formula & symmetry & functional & computed electronic band gap [eV] & experimental value \\
\hline
K2BaMgI6 & Cmc21 & HSE06 & 4.41 & - \\
α-Cr$_2$CaO$_4$ & - & r2SCAN+U & 3.21 & - \\
β′-As$_2$Te$_3$ & P2$_1$/m & HSE06 & 0.69 & As2Te3 (monoclinic, C2/m): band gap 1.0 eV (0 K) \\
monoclinic MoNbAlO$_7$ & P2$_1$/m & r2SCAN+rVV10 & 2.89 & - \\
monoclinic WFeLaSrO$_6$ & P2$_1$/m & r2SCAN+U & 1.78 & - \\
trigonal AlHfMg & P$\bar{3}$1m & r²SCAN & 0.00 & - \\
orthorhombic PbTlI$_3$ & Cmcm & DD-r2SCANH with spin-orbit coupling & 2.41 & band gap 2.3 eV (indirect) \\
rhombohedral Sc$_4$C$_3$ & R$\bar{3}$m & HSE06 & 0.27 & - \\
sellaite (MgF$_2$) & - & HSE06 & 9.47 & optical gap 11.8 eV (single crystal) \\
Sr2Mg3O5 & C2/m & r²SCAN & 3.95 & - \\
tetragonal KFr$_2$Sb & P4/nmm & HSE06 & 0.95 & - \\
V2MoO8 & P21/m & r2SCAN+rVV10 & 2.01 & - \\
tetragonal Zn$_3$Cu$_2$S$_4$ & P4$_1$2$_1$2 & r2SCAN+rVV10 & 1.16 & - \\
orthorhombic NbNaO$_3$ & Cmcm & DD-r2SCANH with spin-orbit coupling & 4.62 & NbNaO3 (Pbcm): band gap 3.78 eV (295 K, spectroscopic ellipsometry) \\
cubic SrCs$_2$Si$_4$ & P2$_1$3 & HSE06 & 2.35 & - \\
tetragonal GaNiMn$_2$ & P4/nmm & r²SCAN & 0.00 & - \\